Calculated properties

[DFT-PBEsol] orthorhombic Sc2ZnAl3 (Pmm2): bulk modulus = 89 GPa
[PET-OMat-S (machine-learned potential)] orthorhombic MgHg4STe4 (Imm2), (100) slab, d_slab = 9.1 Å: surface energy = 0.14 J/m²
[DFT-r2SCAN] orthorhombic Ti2NbSn (Cmcm), (001) slab, d_slab = 9.4 Å: work function = 4.33 eV
[DFT-PBEsol] tetragonal InAl2As2Sb (I-4m2): electron effective mass = 0.07 electron masses
[r²SCAN+rVV10] monoclinic lanthanum tantalate (P21/c), (001) slab, d_slab = 11.5 Å: electron affinity = 1.58 eV
[BEEF-vdW] orthorhombic BaMo2F8 (Immm) (remark: not the ground state): largest spin moment on one atom = 2.576 μB
[PET-OMat-S (machine-learned potential)] YMn2PN (Cmcm), (100) surface, 3.6 Å film: surface energy = 1.71 J/m²
[DFT-r2SCAN] orthorhombic Sc3BiTe2 (Immm), (001) slab, d_slab = 18.6 Å: surface energy = 0.71 J/m²
[DFT-PBEsol] Cd2SnO4 (Pbam), Pb substituting for Sn, 1 in 4: substitution energy = 2.54 eV
[DFT-PBEsol] tetragonal Sc4PdPt17Bi2 (I4mm): density of states within about 0.4 eV of the Fermi level = 0.507 states/eV per atom
[DFT-HSE06] hexagonal Ba3AlN3 (P63/m), (0001) slab, d_slab = 11.1 Å: computed band gap = 1.36 eV
[r²SCAN+rVV10] Ca3RhGa3Ge2 (P-62m), (10-10) surface, 17.8 Å film: work function = 3.03 eV
[DD-RSH-CAM] zinc-blende indium phosphide (F-43m), iridium substitutional on indium, 1-in-16 replacement (remark: doubtful: the step to a band edge, which was taken from another method's bands, may not hold here): computed gap between filled and empty levels = 0.000 eV
[optB88-vdW] LaFe2C2 (Fddd): computed band gap = 0.00 eV
[HISS] NiBi2F8, hafnium substitutional on bismuth in a sheet, 1-in-6 replacement (remark: not the ground state): ionization energy = 5.90 eV
[TASK] tetragonal Sr3BeN2O (P4/mmm), neutral missing beryllium atom, calculated in a cell of 28 atoms: net spin moment of the cell = 2 μB, largest spin moment on one atom = 0.637 μB
[HISS] monoclinic Cu2ZrS3 (P21/m), 2D sheet, 2-layer stack (remark: doubtful: the cells may differ in a second way, such as a distortion that only some of them made, so their differences needn't come from the stated change): electron affinity = 4.32 eV
[rMGGAC] PdAl2 (Fm-3m): computed band gap = 0.00 eV
[r²SCAN+rVV10] orthorhombic Pb2SeTe (Pmmn), iodine substitutional on tellurium, 1-in-8 replacement: substitution energy = -0.02 eV
[DFT-HSE06] tetragonal lithium oxide (P42/mnm), (001) slab, d_slab = 18.4 Å: mean distance to the nearest neighbour = 1.855 Å, distance between the film's outermost nuclei = 16.63 Å, shortest distance between two atoms = 1.742 Å
[DFT-r2SCAN] cubic Ti6InBi (Pm-3), neutral titanium on the indium site, calculated in a cell of 32 atoms: density of states within about 0.4 eV of the Fermi level = 1.310 states/eV per atom
[OFR2] Pd4Au2Cu5 (C2/m), (100) surface, 19.2 Å film (remark: doubtful: it includes the strain energy of another functional's geometry): surface energy = 1.71 J/m²
[DFT-r2SCAN] monoclinic Ca5MgTe5S (Cm): mean distance from S to its 6 nearest neighbours = 2.937 Å, mean distance from Te to its 6 nearest neighbours = 3.153 Å
[DFT-PBEsol] cubic BaW4O12 (Im-3m), nitrogen substitutional on oxygen, 1-in-24 replacement: density of states within about 0.4 eV of the Fermi level = 0.137 states/eV per atom
[r²SCAN+SOC] trigonal InGa3As3Sb (P3m1), aluminum substitutional on gallium (next to 1 As and 3 Sb), 1-in-12 replacement (remark: doubtful: it includes the strain energy of another functional's geometry): substitution energy = -0.12 eV
[SOGGA] Cd5S4Se (I-4), (100) surface, 18.6 Å film: electron affinity = 5.01 eV
[DFT-PBEsol] ZrSi2 (Cmcm): volume = 16.3 Å³ per atom; vs experimental value: volume = 16.71 Å³/atom (diffraction)
[DFT-PBEsol] orthorhombic Co2Cu3AgAl4 (Amm2): magnetic moment = 0.31 μB per atom
[DFT-r2SCAN] trigonal HfRhGe (P31m), gallium substitutional on germanium (next to 3 Hf and 6 Rh), 1-in-9 replacement: substitution energy = -0.04 eV
[r²SCAN+rVV10] monoclinic wolframite-type copper tungstate (P2/c), zinc substitutional on tungsten, 1-in-4 replacement (remark: not the ground state; doubtful: it includes the strain energy of another functional's geometry): substitution energy = 8.40 eV
[vdW-DF3-opt1] WNi2Ru2 (C2/m): density of states within about 0.4 eV of the Fermi level = 1.092 states/eV per atom
[HSE12s] hexagonal RhZn2Ga (P63/mmc): computed band gap = 0.00 eV